crystal & symmetry & case & theory & result & experimental value \\
\hline
CdBr2 & - & sheet & PBEsol+SOC & computed minimum direct band gap 3.078 eV & - \\
PF3 & Ama2 & - & HSE06+D3 & computed minimum direct band gap 7.513 eV & - \\
Al$_{3}$BP$_{4}$ & Amm2, #38 & - & HSEsol & computed minimum direct band gap 1.699 eV & - \\
Ag$_{2}$BaSe$_{2}$SiTe$_{2}$ & Fmm2, #42 & +3% uniaxial strain along [001], other dimensions held & PBEsol+D3 & computed minimum direct band gap 0.772 eV & - \\
tellurite (O$_{2}$Te) & - & -4.5% biaxial strain in the (001) plane & HSE06+D3 & computed minimum direct band gap 3.272 eV; average of the two in-plane principal stresses (tension taken as positive) -4.347 GPa & unstrained O2Te (Pbca): optical gap = 3.7 eV (optical absorption) \\
CH$_{3}$N$_{3}$O$_{2}$S & P-1, #2 & +2% uniaxial strain along [001] & DD-r²SCANH & computed minimum direct band gap 8.357 eV & - \\
BrI$_{2}$ & C2, #5 & +1% uniaxial strain along [100] & DFT (LDA) & computed minimum direct band gap 1.377 eV & - \\
Br$_{3}$PbTl & Pnma, #62 & - & hybrid DFT (HSE06) & computed minimum direct band gap 3.698 eV & - \\
Rb3CoH6 & Fm-3m & - & hybrid DFT (HSE06) & computed minimum direct band gap 4.442 eV; shear modulus (VRH average) 14.71 GPa; Hill-averaged Young's modulus 36.80 GPa; C$_{11}$ 50.03 GPa; C$_{12}$ 11.93 GPa; C$_{44}$ 12.36 GPa & - \\
clinocervantite (O$_{2}$Sb) & - & - & evGW0@r²SCAN & computed minimum direct band gap 4.371 eV & O2Sb (Pna21): band gap = 3.26 eV (powder, UV-vis absorption at room temperature) \\
HSeY & P-6m2, #187 & - & HSEsol & computed minimum direct band gap 2.632 eV; median of the energy distribution of optical transitions 5.817 eV & - \\
As$_{2}$BaO$_{8}$Ti & P-3, #147 & - & WC & computed minimum direct band gap 2.963 eV & - \\